Calculated properties

Cr3Ge in Fm-3m, -1% biaxial strain in the (111) plane
functional: r2SCAN+SOC
net magnetic moment: 0.50 μB per atom

ordered Sc2In0.5Ga0.5C in R-3m, No. 166
functional: vdW-DF3-opt2
density of states within about 0.2 eV of the Fermi level: 0.529 states/eV per atom

AlNiO3 in R3c, No. 161
functional: rSCAN
remark: doubtful: it includes the strain energy of another functional's geometry
formation energy: -2.22 eV per atom

BiCu3Se4 in C2/m, No. 12
functional: PET-OMAD-S (machine-learned potential)
formation energy: -0.12 eV per atom

rock salt HgO in Fm-3m, No. 225
functional: DFT-LDA
volume: 13.6 Å³ per atom
expt.: HgO (Imm2): volume 16.13 Å³/atom (diffraction)

C16H12N8Se2 in P-1, No. 2
functional: rVV10
formation energy: 0.07 eV per atom

C3H6Se in P21/c
functional: r2SCAN+D4
formation energy: -0.10 eV per atom

Al2NP in R3m, No. 160, under 2 GPa
functional: r2SCAN meta-GGA
lattice constant a: 3.437 Å
lattice constant c: 17.29 Å
density: 2.786 g/cm³
mean distance to the nearest neighbour: 2.016 Å
shortest distance from P to its first shell of neighbours: 2.235 Å
longest distance from P to its first shell of neighbours: 2.325 Å